First-principles data

Within PBE, a (11-20) slab of In2AlSb3 in P3m1 (thickness t = 4.5 Å) is found to have a calculated band gap of 1.26 eV.
BiSbTe3 in R3m was studied in PBEsol+D3 (remark: doubtful: the gap is so narrow that the bands may be crossed or inverted), where its calculated band gap equals 0.04 eV.
A (1 1 0) slab of rock-salt BaTe in Fm-3m (thickness t = 19.7 Å) was studied in HSEsol, where its calculated band gap equals 1.86 eV.
Within r2SCAN, a free-standing 2D crystal of GaSe is found to have a calculated band gap of 2.31 eV.
Within r2SCAN, the (100) surface of D023 HfAl3 in I4/mmm (7.9 Å film) is found to have a calculated band gap of 0.00 eV. Experimentally, bulk HfAl3 (I4/mmm) has a band gap of 0 eV (metallic, no gap).
Within HSE06@PBE, a sheet of HfZrS2Se2 in Cm (3 layers) is found to have a calculated band gap of 1.32 eV.
Within HSE06@PBE, wurtzite GaN in P63mc is found to have a calculated band gap of 2.94 eV. Experimentally, it has a band gap of 3.5 eV (wurtzite).
diamond (C) was studied in PW91, where its calculated band gap equals 4.21 eV. When C (Fd-3m) is measured, the band gap is 5.4 eV (diamond, 298 K).
A (1 1 0) slab of Ti2NbN3 in I4/mmm (thickness t = 8.6 Å) was studied in WC, where its calculated band gap equals 0.00 eV.
A (1 0 1) slab of RbAu4In2 in I4/mcm (thickness t = 15.1 Å) was studied in r2SCAN+SOC, where its calculated band gap equals 0.00 eV.
Within RPBE, A-type Y2O3 in P-3m1 is found to have a calculated band gap of 4.15 eV. As measured, Y2O3 (cubic, Ia-3) has a band gap of 5.6 eV.
A (1 0 0) slab of monoclinic AlNbO4 in C2/m (thickness t = 17.4 Å) was studied in PBE, where its calculated band gap equals 3.16 eV.